Computed values

With PBEsol, we obtain for ordered ZnS0.8Te0.2 [I-4m2, no. 119] (remark: doubtful) a mean electronic relative permittivity of 6.827 and a long-wavelength refractive index (mean over directions) of 2.613.

With r2SCAN, we obtain for CaPb2SnTe4 [P4/mmm] (remark: doubtful) a mean electronic relative permittivity of 20.07 and a long-wavelength refractive index (mean over directions) of 4.479.

Calculations on K2CaSn2S4 [C2/m, no. 12] with PBEsol (remark: doubtful) yield a mean electronic relative permittivity of 5.807 and a long-wavelength refractive index (mean over directions) of 2.410.

With r2SCAN, we obtain for ordered CaAl0.5Ga1.5Te4 [Pm, no. 6] (remark: doubtful) a mean electronic relative permittivity of 8.189 and a long-wavelength refractive index (mean over directions) of 2.862.

With PBEsol, we obtain for Pt2IBr3 [P1] (remark: doubtful) a mean electronic relative permittivity of 8.704 and a long-wavelength refractive index (mean over directions) of 2.950.

With PBEsol, we obtain for ordered CdSe0.25S0.75 [Amm2, no. 38] (remark: doubtful) a mean electronic relative permittivity of 6.279 and a long-wavelength refractive index (mean over directions) of 2.506. In experiments on CdSe0.25S0.75 (alloy, P63mc), the refractive index is 2.32 (film, transmission).

With r2SCAN, we obtain for rocksalt MgSe [Fm-3m, no. 225] (uniaxial strain ∥ [111]: -1.5%) a mean electronic relative permittivity of 5.760, a long-wavelength refractive index (mean over directions) of 2.400 and a birefringence (extraordinary less ordinary index) of -0.007. When unstrained MgSe (rock salt, Fm-3m) is measured, the refractive index is 2.44 (at 589 nm). When unstrained MgSe (rock-salt, Fm-3m) is measured, the electronic permittivity is 5.95.

Calculations on Ir4Sb3AsSe4 [R3, no. 146] with N12 yield a mean electronic relative permittivity of 18.20 and a long-wavelength refractive index (mean over directions) of 4.266.

Calculations on YSeF [Pnma] with r2SCAN (remark: doubtful) yield a mean electronic relative permittivity of 4.700 and a long-wavelength refractive index (mean over directions) of 2.168.

Calculations on ordered In1.5Ga0.5S2Te [P1, no. 1] with r2SCAN yield a mean electronic relative permittivity of 6.128 and a long-wavelength refractive index (mean over directions) of 2.476.

With PBEsol, we obtain for CsRb3Sb2F10 [Amm2] a mean electronic relative permittivity of 2.434 and a long-wavelength refractive index (mean over directions) of 1.560.

With r2SCAN, we obtain for BaSrOsH6 [F-43m, no. 216] a mean electronic relative permittivity of 4.084, a long-wavelength refractive index (mean over directions) of 2.021 and a birefringence (extraordinary less ordinary index) of 0.000.